Computed values

Sr$_2$CN$_2$F$_2$ (P$\bar{3}$m1, #164) was studied in PET-MAD-S 1.6 (machine-learned potential), where its volume equals 17 Å³/atom.
URh2Ge2 (Fmmm) was studied in GGA-PBEsol, where its volume equals 17 Å³/atom.
PtNi7 (P-6m2) was studied in LDA, where its volume equals 11 Å³/atom.
Sr4N2HBr (R-3m) was studied in SevenNet-l3i5 (machine-learned potential), where its volume equals 23 Å³/atom.
A15 V$_3$Sn was studied in HSE12s, where its volume equals 15 Å³/atom. When V3Sn (Pm-3n) is measured, the volume is 15.35 Å³/atom (diffraction).
Within GGA-PBEsol, V$_6$NiSn (Pm$\bar{3}$, #200) is found to have a volume of 14 Å³/atom.
Sr2Mg2ZnIn3Si4 (Cm) was studied in GGA-PBEsol, where its volume equals 22 Å³/atom.
Within GGA-PBEsol, SrHfGe2O6 (F-43m) is found to have a volume of 12 Å³/atom.
Within PET-MAD-S 1.6 (machine-learned potential), KIn$_3$As$_2$Se$_2$ (P$\bar{4}$m2, #115) is found to have a volume of 32 Å³/atom.
Within rev-vdW-DF2, AgCrP$_2$S$_6$ (P2/c, #13) (+1.2% strain applied along the [001] axis) (remark: not the ground state) is found to have a volume of 20 Å³/atom. Measurements on unstrained AgCrP2S6 (P2/c) find a volume of 20.25 Å³/atom (293 K, diffraction).
Within r²SCAN, Zn$_6$Hg$_2$S$_6$TeSe (Imm2, #44) (-1.6% biaxial strain parallel to (001)) is found to have a volume of 22 Å³/atom.
W$_2$MoS$_2$Se$_4$ (P3m1, #156) was studied in r²SCAN+D3(BJ), where its volume equals 20 Å³/atom.